Simulation summary

| Formula | Symmetry | Case | Theory | Remark | Result | measured |
|---|---|---|---|---|---|---|
| W8Hg | I4/mmm | - | BLYP | - | electronic density of states near the Fermi level (within about 0.2 eV) 0.767 states/eV per atom | - |
| Li₂SiS₃ | Cmc2₁ | - | HSE06 | - | calculated electronic band gap 4.1 eV | - |
| Ba₄AlGaTe₈ | Pm | - | PBEsol | - | V/N 35 Å³/atom | - |
| Al₃AsSb₂ | I4̄m2 | -3% uniaxial strain parallel to [001] | HSE06 | - | calculated electronic band gap 1.5 eV | - |
| Mg2Al2Se3Te2 | P-3m1 | - | vdW-DF3-opt2 | - | calculated smallest direct gap 1.987 eV | - |
| Hg₃Zn₃Se₄Te₂ | Cm | at 2 GPa | PET-OMat-S+D3(BJ) (machine-learned potential) | without LO-TO splitting | highest phonon wavenumber at q = 0 (without LO–TO splitting) 222 cm^-1 | - |
| SrPbS₂O₈ | P3̄m1 | - | PBEsol | - | stiffness matrix element C13 41.76 GPa; stiffness matrix element C33 89.50 GPa; stiffness matrix element C44 24.18 GPa; VRH Poisson's ratio 0.370; isotropic aggregate VP 4.311 km/s; polycrystalline transverse sound velocity 1.958 km/s | - |
| CaZn₂Si₂ | P6₃/mmc | - | PBEsol | - | min. optical phonon freq. at Γ (imag. as negative) -55.94 cm^-1 | - |
| CuAl2-type In₂Cu | - | applied [001]–[100] shear of +4.5% | MACE-MPA-0 (machine-learned potential) | - | min. optical phonon freq. at Γ (imag. as negative) 60.61 cm^-1 | - |
| FeB-type MnB | - | -1% biaxial strain parallel to (100) | r2SCAN | - | length of lattice vector a 5.527 angstrom; b 2.927 angstrom; c 4.066 angstrom; ρ_calc 6.638 g/cm³; nearest-neighbor distance averaged over all atoms 1.967 angstrom; minimum first-shell coordination distance d_min of Mn 2.148 angstrom | MnB (Pnma): a = 5.539, b = 2.962, c = 4.127 Å (single crystal, 295 K, single-crystal X-ray diffraction, on the paper's own axes); unstrained MnB (Pnma): density = 6.2 g/cm³ (288 K) |
| Mo4RuAlN2 | P-6m2 | - | r2SCAN | - | V/N 13 Å³/atom | - |
| TiNb₂Ta₂N₅ | P3m1 | - | PBEsol | - | min. optical phonon freq. at Γ (imag. as negative) 86.58 cm^-1; ab-plane electron-phonon resistivity at 300 K 25.34 μΩ-cm; ρph(300 K) along c 110.6 μΩ-cm; electron-phonon coupling strength λ 0.240; electron mean free path λ (300 K) 10.61 nm | - |
| Hf2ZrN | Cmmm | +2.4% uniaxial strain along [010] | vdW-DF | - | V/N 18 Å³/atom | - |
| ScPt₂Pb | Fm3̄m | - | RPA@PBEsol | doubtful: it includes the strain energy of another functional's geometry | formation energy per atom -0.7 eV per atom | - |
| La₆Zn₃Cd | Amm2 | - | r2SCAN | - | formation energy per atom -0.3 eV per atom | - |
| La₂ZnHg₅Si₂ | Amm2 | - | r²SCAN+SOC | - | formation energy per atom -0.4 eV per atom | - |